DFT results

formula & symmetry & system & experimental value & theory & result \\
\hline
monoclinic gallium selenide & C2/m & - & GaSe (ε, P-6m2): smallest direct gap = 2.03 eV (single crystal, optical absorption) & HSEsol & calculated smallest valence-to-conduction band gap at the same k-point 2.018 eV \\
GeSi2 & I41/amd & at 1 GPa & - & r2SCAN & calculated smallest valence-to-conduction band gap at the same k-point 0.642 eV \\
monoclinic Cs1 Na1 O2 Zn1 & C2/c & - & - & PBEsol+D3(BJ) & calculated smallest valence-to-conduction band gap at the same k-point 2.444 eV \\
YSbO4 & P21/c & - & - & B1WC & calculated smallest valence-to-conduction band gap at the same k-point 3.771 eV \\
thortveitite-type Sc2Ge2O7 & C2/m & -1.5% biaxial strain in the (100) plane & - & DSH+SOC & calculated smallest valence-to-conduction band gap at the same k-point 8.007 eV \\
Cs2PtC2 & P-3m1 & - & - & HSE06 & calculated smallest valence-to-conduction band gap at the same k-point 2.052 eV \\
orthorhombic cadmium metatantalate & Imm2 & - & - & DD-RSH-CAM & calculated smallest valence-to-conduction band gap at the same k-point 5.227 eV \\
monoclinic K1 La1 O6 Ti2 & C2/m & [010] axis strained by +2%, remaining dimensions unchanged & - & HSE06 & calculated smallest valence-to-conduction band gap at the same k-point 5.154 eV \\
trigonal Pb5 S4 Te1 & P3m1 & - & - & GW (G₀W₀@r²SCAN) & calculated smallest valence-to-conduction band gap at the same k-point 1.325 eV \\
tetragonal Ca4 Se5 Zn1 & I$\bar{4}$m2 & - & - & PBEsol+U & calculated smallest valence-to-conduction band gap at the same k-point 2.037 eV \\
GeO2 & Pna21 & - & GeO2 (rutile, P42/mnm): band gap = 4.68 eV & ωB97X & calculated smallest valence-to-conduction band gap at the same k-point 10.80 eV \\
triclinic H1 Na2 P1 S4 & P1 & - & - & LDA & calculated smallest valence-to-conduction band gap at the same k-point 2.285 eV \\
orthorhombic zirconium germanate & Cmmm & +1.6% (010) biaxial strain & - & HSE06 & calculated smallest valence-to-conduction band gap at the same k-point 2.907 eV; energy difference ΔE with respect to the unstrained lattice 11.45 meV atom⁻¹; direction-averaged in-plane stress σ$_{ip}$ (positive for tension) 10.28 GPa \\
tetragonal Al2 Ga1 In1 P4 & I$\bar{4}$ & - & - & HSE06 & calculated smallest valence-to-conduction band gap at the same k-point 2.347 eV \\
orthorhombic calcium thioaluminate & Cccm & - & CaAl2S4 (Fddd): optical gap = 4.83 eV (at 13 K, by optical absorption, on a single crystal) & DD-RSH-CAM & calculated smallest valence-to-conduction band gap at the same k-point 5.693 eV \\
Hf2SnS3Se3 & P3m1 & +1.5% biaxial strain in the (0001) plane & - & r²SCAN+D3(BJ) & calculated smallest valence-to-conduction band gap at the same k-point 1.422 eV \\